First-principles data

When the Mo-Co-Al compound Mo₂Co₃Al (P4/mmm) is calculated with RPA@r2SCAN, the relative energy E_rel (reference: Cmmm structure) is -92.62 meV per atom.
We ran PBEsol on V₈Ga₄BC₃ (R3m) ((0001)-plane biaxial strain: -1.6%) and found that its mean atomic volume is 11.5 Å^3/atom.
We ran HSE06 on GaAl4N5 (Imm2) (on the lattice of InAl4N5) and found that its computed lowest direct band-gap energy E_dir is 4.280 eV.
When Sn₈S₃Se₄Te (P4/mmm) is calculated with SCAN, the formation enthalpy is -0.33 eV atom⁻¹.
We ran PBEsol on Sn₄Pb₂S₃Te₃ (Pm) and found that its mass density is 6.734 g/cm^3, its mean nearest-neighbor separation is 2.901 Å, its unit-cell edge length a is 7.465 Å, its b lattice parameter is 4.300 Å, its lattice parameter c is 10.51 Å and its angle between the a and c axes of the conventional cell is 90.09 deg.
When LaScOSe₂ (P4/nmm) (using the LaInOSe₂ cell parameters) is calculated with PBE0, the computed lowest direct band-gap energy E_dir is 1.748 eV.
When the Mo-Ru-Al compound Mo₄Ru₃Al (Pmmm) is calculated with r²SCAN, the formation enthalpy is 0.19 eV atom⁻¹.
When rhodium copper oxide (RhCuO₃) (C2/m) is calculated with r²SCAN (remark: doubtful: the average over energy may be far from the value at the Fermi level itself, and can even change the other way), the density of states N(E) averaged over approximately E_F ± 0.2 eV is 0.761 states/eV per atom.
When nickel vanadium silicide (Ni₄VSi₃) (Cmm2) is calculated with PBEsol, the mean atomic volume is 11.2 Å^3/atom.
We ran r²SCAN on lithium scandium niobium oxide (LiSc₂NbO₆) (P2₁/c) and found that its computed E_g is 3.87 eV.
When bismuth antimonide (BiSb) (R3m) is calculated with vdW-DF-C09, the bulk modulus B is 40 GPa.
We ran r²SCAN on TaW₃C₂N₂ (Cm) (-1.6% uniaxial strain parallel to [001]) and found that its mean atomic volume is 10.4 Å^3/atom.
We ran MACE-MPA-0 (machine-learned potential) on the Zr-Ni compound ZrNi₇ (P6̄m2) and found that its mean atomic volume is 12.1 Å^3/atom.
When beta-InSe is calculated with r2SCAN+D3(BJ), the mean atomic volume is 29.7 Å^3/atom.
We ran r2SCAN+D3(BJ) on C14H4S12 (P-1) and found that its mean atomic volume is 15.1 Å^3/atom. Measurements on it find a volume of 15.67 Å³/atom (292 K, diffraction).
When C6H3F3 (C2/c) (at 3 GPa) is calculated with HSE06+D3(BJ) (remark: without LO-TO splitting), the maximum zone-center phonon frequency (no LO-TO splitting) is 3303 cm^-1.
We ran r²SCAN on PbNb2O6 (Pmma) and found that its direction-averaged hole mass m_h (harmonic mean) is 1.401 m_0 and its median photon energy hν for optical transitions is 5.727 eV.
When the Mg-Y-Au compound MgYAu₂ (Amm2) is calculated with OFR2, the mean atomic volume is 21.3 Å^3/atom.
When the Ti-V-Mn compound TiV₂Mn (Fm3̄m) (using the TiV₂Mo cell parameters) is calculated with r²SCAN (remark: doubtful), the second-order elastic constant C12 is 45.72 GPa, the second-order elastic constant C44 is 94.33 GPa, the maximum atom-resolved spin moment is 3.121 μ_B, the ν_H is 0.164, the longitudinal acoustic velocity (polycrystalline average) is 6.376 km/s and the transverse sound velocity v_t of the polycrystalline aggregate is 4.042 km/s.
When ZnGeF₆ (P3̄1c) is calculated with r²SCAN, the mean atomic volume is 11.5 Å^3/atom.
We ran AM05 on cadmium selenide (CdSe) (Fm3̄m) ([110]–[001] shear strain: +1.8%) and found that its density of states N(E) averaged over approximately E_F ± 0.2 eV is 0.323 states/eV per atom and its average v_F is 3.997 10⁵ m/s.
When SnGeSe₃ (P3̄1m) is calculated with r²SCAN, the density of states N(E) averaged over approximately E_F ± 0.2 eV is 0.401 states/eV per atom.
We ran PBEsol on CsGeSbI₆ (P312) and found that its CBM effective mass is 0.53 m_0.
When silver gallium telluride (AgGaTe₂) (Amm2) (-1.6% uniaxial strain parallel to [010]) is calculated with PBEsol, the density of states N(E) averaged over approximately E_F ± 0.4 eV is 0.262 states/eV per atom, the energy difference ΔE with respect to the unstrained lattice is 0.778 meV per atom and the applied uniaxial stress (σ > 0 for tension) is -0.539 GPa.